formula & symmetry & system & measured & theory & remark & result \\
\hline
CoNi2Al3 & P4/mmm & - & - & DFT (PBEsol) & - & density of states within about 0.4 eV of the Fermi level 0.488 states/eV per atom; spin polarisation near the Fermi level 5.79 %; largest spin moment on one atom 0.330 μB \\
HfS2 & Fd-3m & - & - & DFT (PBE) & - & volume 23.3 Å³ per atom \\
hexagonal Si$_{2}$Ta & - & - & formation enthalpy -0.405 eV/atom (approximate value) & DFT (PBEsol) & - & energy of formation -0.58 eV per atom \\
monoclinic BMn$_{2}$O$_{4}$ & P2$_{1}$/c & - & - & PBE+U & - & volume 10.8 Å³ per atom \\
monoclinic B$_{5}$InN$_{4}$Sb$_{2}$ & Cm & - & - & DFT (PBE) & doubtful: the cells may differ in a second way, such as a distortion that only some of them made, so their differences needn't come from the stated change & density of states within about 0.4 eV of the Fermi level 0.097 states/eV per atom \\
rhombohedral ordered Cd$_{0.75}$Zn$_{0.25}$S$_{0.75}$Se$_{0.25}$ & R3m & - & - & PET-OMAD-S (machine-learned potential) & - & energy of formation -0.65 eV per atom \\
monoclinic CdPb$_{3}$Se$_{4}$ & C2/m & - & - & r2SCAN meta-GGA & - & hole mass (harmonic mean over directions) 0.253 m_e \\
trigonal CMoNTa & P3m1 & - & - & DFT (PBE) & - & density of states at the Fermi level 0.252 states/eV per atom; mean Fermi velocity 3.464 10⁵ m/s \\
trigonal GeSb$_{2}$Te$_{7}$Y$_{2}$ & P3m1 & -1.5% (0001) biaxial strain & - & HSE06@PBE & - & calculated band gap 0.79 eV \\
VCo3 & I4/mmm & - & - & DFT (PBEsol) & - & energy of formation -0.15 eV per atom \\
rhombohedral AsMn$_{2}$O$_{6}$Sb & R3m & - & - & PET-OMat-S (machine-learned potential) & - & volume 13.7 Å³ per atom \\
trigonal C$_{2}$Cs$_{2}$Pt & P-3m1 & - & - & DFT (PBE) & doubtful & hole mass (harmonic mean over directions) 0.382 m_e \\
AuSn2Sb2 & C2/c & - & - & r2SCAN meta-GGA & doubtful: it includes the strain energy of another functional's geometry & energy of formation 0.07 eV per atom \\
Cs4ZrSnI12 & R-3m & - & - & HSE06@PBE & - & calculated smallest direct gap 1.365 eV \\
tetragonal Bi$_{2}$GeTe$_{4}$ & I-4m2 & - & Bi2GeTe4 (R-3m): highest zone-centre phonon 152 cm⁻¹ (single crystal, 300 K, Raman scattering) & DFT (PBE) & without LO-TO splitting & top optical phonon 98 cm⁻¹ \\
Fe2CoNi & P4mm & -0.75% uniaxial strain along [100] & - & DFT (PBEsol) & - & net moment 1.77 μB per atom \\